DFT results

* 1T-RhTe₂: Eliashberg theory (on r²SCAN's linear response, with PBEsol's spin-orbit correction) clean-limit coherence length (r2SCAN, with any SOC correction) 160 nm, λ⟨ω²⟩ (r2SCAN, with any SOC correction) 123 meV², Allen-Dynes logarithmic average frequency ωln (r2SCAN, any SOC correction included) 9.0 meV
* AgGa₃As₂Se₂ in No. 115: HSE06 hybrid DFT computed smallest valence-to-conduction band separation at the same k-point 0.91 eV, calculated density 5.39 g/cm3, E_compound − E_competing phases 17 meV/atom
* KRh₄Sb₁₂ in No. 204: r2SCAN meta-GGA formation enthalpy -0.47 eV per atom
* SrMg₂O₃ in No. 71: HSE06 hybrid DFT computed smallest valence-to-conduction band separation at the same k-point 4.98 eV, bandgap calculated with spin–orbit coupling (SOC) 4.98 eV
* Y₄AuTe₃ in No. 65: r²SCAN+rVV10 calculated density 6.80 g/cm3, E_compound − E_competing phases 31 meV/atom, energy of cohesion 4.98 eV per atom, density of states at the Fermi level 0.62 per eV per atom
* HP3-SiS₂: r²SCAN's bands fitted to HSE06's (with spin-orbit coupling) input bandgap (HSE06+SOC) 4.27 eV
* Ti₄FeZn in No. 123: r²SCAN, for the best-conducting or the mean polarisation (remark: above a zero of ε1 at 0.95 eV that is too damped to count) lowest plasmon energy ħω_p (highest-conductivity or averaged polarization) 16.33 eV
* Ge3Te4 in R-3m: r²SCAN+D4 (remark: without scattering by electrons; metallic, and in good metals electrons carry most of the heat; the lattice part leaves out scattering by electrons, so may be too high) electronic thermal conductivity at 300 K from the Wiedemann–Franz law (r2SCAN) 10.00 W m⁻¹ K⁻¹, lattice thermal conductivity along the a axis at 300 K from the Boltzmann transport equation with r2SCAN 2.30 W m⁻¹ K⁻¹, component of the lattice thermal conductivity tensor along b at 300 K (DFT-r2SCAN, BTE) 2.30 W m⁻¹ K⁻¹, lattice thermal conductivity along the c axis at 300 K (BTE, r2SCAN) 0.49 W m⁻¹ K⁻¹, average LTC at 300 K excluding isotope scattering, from r2SCAN Boltzmann transport calculations 1.71 W m⁻¹ K⁻¹, lattice thermal conductivity along the most conductive direction at 300 K (dispersion-corrected r2SCAN) 2.3 W m⁻¹ K⁻¹
* RhGeS (0 0 1) in No. 14: r2SCAN meta-GGA vacuum work function 5.12 eV
* Na₂CuP in No. 63: a thermal average over PBEsol's bands (fitted to HSE06's) electron conductivity mass m*c 0.30 m₀
* orthorhombic GeSe: Boltzmann equation in r²SCAN+D4 Wigner coherence term as a fraction of the total lattice thermal conductivity at 300 K (r2SCAN, Boltzmann transport) 2.00 %, mean κ_lat at T = 300 K obtained by solving the phonon Boltzmann equation with r2SCAN force constants 4.88 W m⁻¹ K⁻¹, mean phonon Γ/ω at 300 K (r2SCAN BTE) 0.90 %, lowest directional κL at 300 K (r2SCAN, phonon BTE) 1.46 W m⁻¹ K⁻¹, max-to-min anisotropy ratio of the phonon thermal conductivity at 300 K from r²SCAN BTE calculations 6.44 [measured: thermal conductivity = 2.5 W/(m K) (300 K)]
* trirutile-type MgTa₂O₆: G₀W₀@r²SCAN G0W0 Fermi surface complexity factor for electrons 4.1, me* (G0W0, lightest direction) 0.90 m₀, largest principal electron effective mass (G₀W₀) 2.94 m₀, assured electron complexity factor (G0W0) 4.1, assured DOS mass md* for electrons from G₀W₀ 4.34 m₀
* Ce₃Pt₈Au in No. 160: r2SCAN meta-GGA (remark: the magnetic order is undecided) largest site-resolved magnetic moment 0.97 Bohr magnetons, magnetization 0.14 T, absolute DOS spin polarization at EF 42 %
* YAl₇N₈ in No. 8: r2SCAN meta-GGA net magnetic moment μ 0.00 Bohr magnetons per atom
* In₂S₅ in No. 12: r²SCAN+rVV10 shear modulus G 13 GPa, Young's modulus of elasticity 32 GPa
* Ba₄BiSbO in No. 107: r²SCAN+rVV10 shear modulus G 21 GPa, Young's modulus of elasticity 52 GPa